We ran LDA on RbLiWO₄ in I-4 (ε_[001] = -3.6%, uniaxial) and found that its lowest optical phonon frequency at Γ (imaginary shown as negative) is 89.77 cm^-1. We ran LDA on V₃WRu₂ in P4/mmm and found that its V/N is 13.2 A^3/atom. We ran r²SCAN on IrSiSe in P2₁/c (lattice fixed to that of IrSiTe) and found that its calculated direct gap Eg,dir is 1.148 eV. We ran PET-OMat-S (machine-learned potential) on Ti₄AuCu in P4/mmm and found that its lowest optical phonon frequency at Γ (imaginary shown as negative) is 79.16 cm^-1. We ran LDA on ordered ZnS₀.₇₅Te₀.₂₅ in R3m and found that its formation energy per atom is -0.75 eV/atom. We ran PBEsol on chalcopyrite AgGaS₂ in I-42d (ε_[110] = +1.2%, uniaxial) and found that its V/N is 21.0 A^3/atom. When unstrained AgGaS2 (I-42d) is measured, the volume is 21.15 Å³/atom (diffraction). We ran PET-MAD-S 1.6 (machine-learned potential) on NaLi3Be2TeS3 in Cm and found that its highest Gamma-point phonon wavenumber of the calculated cell is 609.2 cm^-1. When CoNiGe4 in R-3m (at 7.5 GPa) is calculated with LDA, the V/N is 13.6 A^3/atom. When CsGeSbI₆ in P312 is calculated with PET-OMAD-S (machine-learned potential), the K0 is 9 GPa. We ran PBEsol on Ba₂SrSc₄O₉ in R-3m and found that its hole effective mass (harmonic mean over directions) is 1.201 mₑ, its modulus of rigidity (Hill average) is 67.01 GPa, its Young's modulus (Voigt–Reuss–Hill average) is 171.5 GPa, its elastic constant C11 is 239.4 GPa, its elastic constant C12 is 80.54 GPa and its elastic constant C13 is 63.97 GPa. When ordered In₀.₅Ga₀.₂₅Al₀.₂₅As in P-4m2 is calculated with r²SCAN, the calculated bandgap energy is 0.73 eV. When KLiSnS₂ in C2/m is calculated with r²SCAN+D3(BJ)-ATM, the calculated bandgap energy is 2.00 eV.